Computed values

| Formula | Space group | Case | Theory | Remark | Result | experiment |
|---|---|---|---|---|---|---|
| Co9GaB8 | Cmcm | no spin | DFT (r2SCAN) | - | formation enthalpy -0.13 eV atom⁻¹ | - |
| ScAl$_{2}$Ge$_{2}$ | P$\bar{3}$m1, no. 164 | - | DFT (r2SCAN) | - | total magnetic moment per atom 0.00 μB/atom | - |
| Li$_{2}$SrI$_{4}$ | Cmmm, no. 65 | - | r2SCAN+rVV10 | - | formation enthalpy -1.57 eV atom⁻¹ | - |
| spinel Y2CdSe4 | Fd-3m | - | QSGW with the vertex | - | vertex-corrected QSGW band gap 2.24 eV; minimum vertical gap E$_{g}$,dir at the vertex-corrected QSGW level 2.24 eV | - |
| Na2ZnO2 | P21/c | - | hybrid DFT (HSE06) | - | total magnetic moment per atom 0.00 μB/atom | - |
| thortveitite-type Sc$_{2}$Ge$_{2}$O$_{7}$ | C2/m, no. 12 | - | DD-RSH-CAM with spin-orbit coupling | - | calculated DD-RSH-CAM direct–fundamental gap difference E$_{g}$,dir − E$_{g}$ 0.02 eV | - |
| Li$_{2}$Mg$_{3}$Si$_{2}$ | R3m, no. 160 | - | a learned potential, on slabs that it relaxed and DFT didn't | - | Wulff-averaged surface energy from slabs optimized by a machine learning interatomic potential without DFT relaxation 0.74 J m⁻²; Wulff area fraction of the main facet family from slabs relaxed with a machine-learning potential but not with DFT 65 %; Wulff shape flatness (MLIP-relaxed slabs, no DFT relaxation) 1.15; elongation of the equilibrium crystal shape from slabs relaxed with a machine-learned potential rather than DFT 1; Wulff shape sphericity (MLIP-relaxed slabs, no DFT relaxation) 0.861 | - |
| CdGaSbS | Pca2$_{1}$, no. 29 | - | hybrid DFT (HSE06) | - | calculated bandgap energy 1.41 eV | - |
| Bi$_{7}$NbAs$_{8}$S$_{24}$ | P1, no. 1 | - | r2SCAN+rVV10 | - | site magnetic moment (max.) 1.01 Bohr magnetons; saturation magnetic polarisation J$_{s}$ 0.00 T; energy of the lowest non-ferromagnetic order relative to the ferromagnetic state -6 meV per magnetic atom | - |
| AgIrS$_{2}$ | R$\bar{3}$m, no. 166 | - | r2SCAN+rVV10 | - | modulus of rigidity 27 GPa; E 76 GPa | - |
| roterbärite (BiCuPdSe$_{3}$) | - | - | DFT (r2SCAN) | - | total magnetic moment per atom 0.00 μB/atom | - |
| LuCu5 | F-43m | - | DFT (r2SCAN) | - | minimum site-exchange energy of two unlike atoms 2.03 eV | - |
| Ca$_{2}$InN | Cmcm, no. 63 | - | DFT (r2SCAN) | - | volumetric mass density 3.95 g/cm3; energy above the convex hull of competing phases -15 meV per atom; atomization energy per atom 3.68 eV atom⁻¹; electronic density of states at the Fermi level N(E$_{F}$) 0.28 per eV per atom | Ca2InN (orthorhombic): density = 3.915 g/cm³ (single crystal, 160 K, X-ray density from lattice parameters) |
| YSc24In7S48 | R3 | - | r2SCANh | - | formation enthalpy -1.89 eV atom⁻¹ | - |
| ZrPtZn | Pnma, no. 62 | - | DFT (r2SCAN) | - | volumetric mass density 11.18 g/cm3; energy above the convex hull of competing phases 38 meV per atom; atomization energy per atom 5.16 eV atom⁻¹; electronic density of states at the Fermi level N(E$_{F}$) 0.52 per eV per atom | - |
| La$_{3}$Ni$_{4}$P$_{4}$O$_{2}$(109) | I4/mmm, no. 139 | no spin | DFT (PBEsol) | perhaps lowered by a distortion | specific surface energy 1.27 J m⁻² | - |
| MgTe | F-43m | - | r2SCAN+rVV10 | - | volume per atom 33.5 Å³ per atom | MgTe (P63mc): volume = 33.00 Å³/atom (diffraction) |
| La$_{2}$SnSb(101) | Cmcm, no. 63 | - | DFT (PBEsol) | - | work function φ 3.52 eV | - |
| Cu$_{2}$GeTeS$_{2}$(101) | Imm2, no. 44 | - | DFT (r2SCAN) | may be polar | specific surface energy 0.37 J m⁻² | - |
| Ni2FeSe4 | C2/m | - | DFT (r2SCAN) | - | volumetric mass density 6.50 g/cm3; energy above the convex hull of competing phases 49 meV per atom; atomization energy per atom 3.77 eV atom⁻¹; electronic density of states at the Fermi level N(E$_{F}$) 0.43 per eV per atom | - |
| Y$_{16}$Al$_{15}$RhO$_{48}$(112) | P$\bar{1}$, no. 2 | - | DFT (r2SCAN) | - | specific surface energy 1.68 J m⁻² | - |
| Sc$_{2}$Ti$_{2}$O$_{7}$(021) | C2/m, no. 12 | - | r2SCAN+rVV10 | - | semilocal ionisation potential IP = E$_{vac}$ − E$_{V}$ 7.56 eV; semi-local DFT electron affinity (EA) 3.35 eV | - |
| normal spinel Mg$_{2}$SnO$_{4}$ | Fd$\bar{3}$m, no. 227 | - | HSE06 with spin-orbit coupling where it matters, over all directions | - | m$_{e}$* 0.33 m_e | - |
| Nb$_{3}$AlC$_{2}$(10$\bar{1}$0) | P6$_{3}$/mmc, no. 194 | - | the study of adsorption in HSE06 (starting from r2SCAN's structures) | - | energy of hydrogen adsorption with the Heyd–Scuseria–Ernzerhof (HSE06) functional -0.65 eV; energy of nitrogen adsorption with the Heyd–Scuseria–Ernzerhof (HSE06) functional -1.67 eV; E$_{ads}$(H) − E$_{ads}$(N) (HSE06) 1.02 eV | - |